Simulation summary

Q: What does PET-OMAD-S (machine-learned potential) give for Cd5ZnSSe5 (space group R3) (under biaxial strain of +0.5% in the (0001) plane)?
A: The energy relative to the unstrained cell is 0.345 meV/atom and the mean in-plane stress, positive in tension is 0.431 GPa.

Task: estimate the evGW@r2SCAN result for ordered In0.75Ga0.25P0.75As0.25 (space group Cm) (+2.4% biaxial (001) strain at constant perpendicular cell length).
Answer: calculated band gap 0.8 eV

Q: What does PBEsol+U give for ordered Mg0.25Zn0.75Se (space group Pm)?
A: The volume is 23 Å³ per atom.

Q: What does DFT (PBEsol) give for PbLa2SnO6 (space group R3)?
A: The hole mass (harmonic mean over directions) is 2.110 m_e, the shear modulus (Hill average) is 34.48 GPa, the Young's modulus (Hill average) is 92.44 GPa, the elastic constant C11 is 197.8 GPa and the elastic constant C12 is 120.6 GPa.

Q: What does PET-MAD-S 1.6 (machine-learned potential) give for ordered YTe0.5S0.5 (space group R3m)?
A: The bulk modulus is 73 GPa.

Q: What does r2SCAN meta-GGA give for Sr2Pd2FeRuGe4 (space group C222)?
A: The density of states within about 0.4 eV of the Fermi level is 0.503 states/eV per atom and the spin polarisation near the Fermi level is -16.26 %.

Q: What does MACE-MPA-0 (machine-learned potential) give for Ag2HgGeTe4 (space group I-4) (under biaxial strain of +1.5% in the (001) plane)?
A: The energy relative to the unstrained cell is 1.380 meV/atom and the mean in-plane stress, positive in tension is 0.438 GPa.

Task: estimate the vdW-DF-cx result for AuAgBi4 (space group P4/mmm).
Answer: volume 29 Å³ per atom

Q: What does r2SCAN meta-GGA give for La3Y3Mg2InAl3 (space group Imm2)?
A: The volume is 27 Å³ per atom.

Task: estimate the MACE-MPA-0 (machine-learned potential) result for Sr2ScNbO6 (space group Fm-3m).
Answer: bulk modulus 145 GPa

Q: What does r2SCAN meta-GGA give for AlSc2Hf (space group P4/mmm)?
A: The density of states within about 0.2 eV of the Fermi level is 0.828 states/eV per atom, the mean Fermi velocity is 3.291 10⁵ m/s, the Drude plasma energy (mean over directions) is 3.772 eV, the Drude plasma energy (in the basal plane) is 4.117 eV, the Drude plasma energy (along c) is 2.965 eV and the resistivity times mean free path, ρλ (mean over directions) is 13.60 10⁻¹⁶ Ω m².

Task: estimate the DFT (PBEsol) result for chalcopyrite AgInS2 (space group I-42d).
Answer: volume 24 Å³ per atom
In experiments on AgInS2 (I-42d), the volume is 24.16 Å³/atom (diffraction).

Task: estimate the PET-OMat-S (machine-learned potential) result for Ta2BeNb3 (space group R-3m).
Answer: elastic constant C44 47.31 GPa, Poisson's ratio (Hill average) 0.379, longitudinal speed of sound in a polycrystal 4.578 km/s, transverse speed of sound in a polycrystal 2.021 km/s and elastic Debye temperature 263.5 K

Task: estimate the PBE0+SOC result for Hg4Be3Se2Te5 (space group R3m).
Answer: volume 28 Å³ per atom

Q: What does DFT (PBEsol) give for BaCaW2O8 (space group I-4)?
A: The static permittivity is 12.

Q: What does r2SCAN meta-GGA give for zinc-blende GaAs (space group F-43m) (under biaxial strain of -1% in the (110) plane)?
A: The energy relative to the unstrained cell is 2.437 meV/atom and the mean in-plane stress, positive in tension is -1.636 GPa.

Task: estimate the DFT (PBEsol) result for Nb8AsP7 (space group Cmm2) (at 3 GPa) (remark: without LO-TO splitting).
Answer: top optical phonon 418 cm⁻¹

Q: What does HSE06 hybrid DFT give for CaMoB4 (space group P6/mmm)?
A: The bulk modulus is 206 GPa.

Q: What does DFT-LDA give for ordered In0.5Al0.5P0.5As0.5 (space group P3m1)?
A: The calculated band gap is 1.0 eV.

Task: estimate the DFT (PBEsol) result for TiNb2Ru2N5 (space group P3m1).
Answer: density of states within about 0.2 eV of the Fermi level 0.651 states/eV per atom

Q: What does SCAN give for AlB2-type ScZn2?
A: The density of states within about 0.2 eV of the Fermi level is 0.576 states/eV per atom and the mean Fermi velocity is 5.476 10⁵ m/s.

Q: What does MACE-MPA-0 (machine-learned potential) give for Bi2O2Te (space group I4/mmm) (under biaxial strain of +0.8% in the (001) plane)?
A: The energy relative to the unstrained cell is 1.261 meV/atom and the mean in-plane stress, positive in tension is 1.214 GPa.

Q: What does PET-OMat-S (machine-learned potential) give for Nb5Ni (space group P4/mmm)?
A: The lowest optical phonon at the zone centre (negative if imaginary) is 58.63 cm⁻¹.

Q: What does LAK give for L12 Cu3Al?
A: The volume is 13 Å³ per atom.